* BaFe2Se3 (space group Pnma): r2SCAN0 theoretical smallest direct gap 2.22 eV [lab value: band gap 0.25 eV (single crystal, 300 K, optical conductivity onset from reflectivity)]
* wulfenite (PbMoO4) (space group I41/a): HSE theoretical smallest direct gap 4.12 eV
* Ca(OH)2 (space group P-3m1): r2SCAN+D4 theoretical smallest direct gap 4.96 eV
* 1:2 ordered perovskite barium magnesium tantalum oxide: HSE theoretical smallest direct gap 5.11 eV
* Ba2YInTe5 (space group Cmc2_1), based on the r²SCAN-rVV10 crystal structure: G0W0@r2SCAN theoretical smallest direct gap 1.84 eV [lab value: band gap 1.36 eV (powder, diffuse reflectance)]
* bütschliite K2Ca(CO3)2: B3LYP theoretical smallest direct gap 6.37 eV
* CeMoO4Cl (space group Pc): r2SCANh theoretical smallest direct gap 2.03 eV
* hexagonal InGaO3 (space group P63/mmc): vdW-DF-cx theoretical smallest direct gap 1.76 eV [lab value: InGaO3 (β-Ga2O3 type, C2/m): band gap 3.3 eV (approximate)]
* potassium lead chloride (space group P2_1/c): r2SCANh (remark: it relaxed far from the starting structure) theoretical smallest direct gap 4.83 eV [lab value: band gap 4.79 eV (monoclinic)]
* Cs2HgSn3S8 (space group P212121): optB88-vdW theoretical smallest direct gap 1.41 eV [lab value: band gap 2.72 eV (orthorhombic)]
* cubic perovskite KMnF3 (space group Pm-3m): vdW-DF-cx theoretical smallest direct gap 2.78 eV
* SrMg3SiN4 (space group I4_1/a), using the r²SCAN-relaxed structure: an optimally tuned hybrid with spin-orbit coupling theoretical smallest direct gap 4.64 eV
* Cs5P5Se12 (space group P-4), based on the r²SCAN-rVV10 crystal structure: B3LYP theoretical smallest direct gap 2.77 eV [lab value: optical gap 2.17 eV (approximate absorption edge)]
* cubic europous fluoride: B3LYP theoretical smallest direct gap 2.61 eV
* Cu4O3 (space group I4_1/amd), using the r²SCAN-relaxed structure: PBE0 theoretical smallest direct gap 3.26 eV [lab value: Cu4O3 (tetragonal paramelaconite, I41/amd): smallest direct gap 1.65 eV (film, UV-vis transmittance and reflectance)]
* rhombohedral potassium iodate: r2SCANh theoretical smallest direct gap 3.73 eV [lab value: KIO3 (P1): optical gap 4.02 eV (single crystal, 298 K, optical absorption edge)]
* ScF3 (space group Pm-3m): HSE06+D3 theoretical smallest direct gap 9.37 eV
* olivine-type Mg2GeSe4, using the r²SCAN-relaxed structure: HSE06 with spin-orbit coupling theoretical smallest direct gap 2.45 eV [lab value: band gap 2.02 eV (orthorhombic, single crystal)]
* BaCuB2O5 (space group C2): r2SCAN+D3 theoretical smallest direct gap 1.92 eV
* stannite Cu2CdSnSe4 (space group I-42m): r2SCANh theoretical smallest direct gap 0.56 eV [lab value: band gap 0.9 eV]
* akimotoite (magnesium metasilicate): HSE theoretical smallest direct gap 8.30 eV [lab value: MgSiO3 (enstatite, Pbca): band gap 8.8 eV (300 K, normal-incidence specular reflectance)]
* Cs3Bi2I6Cl3 (space group P-3m1): r²SCAN theoretical smallest direct gap 2.41 eV [lab value: band gap 2.07 eV]
* zircon-type holmium(III) phosphate: r2SCAN+D4 (remark: 4f levels left out) theoretical smallest direct gap 6.97 eV
* bismuthinite (Bi2S3) (space group Pnma): r2SCAN+rVV10, corrected for spin-orbit coupling theoretical smallest direct gap 1.16 eV [lab value: Bi2S3 (Pnma): smallest direct gap 1.7 eV (electrodeposited film)]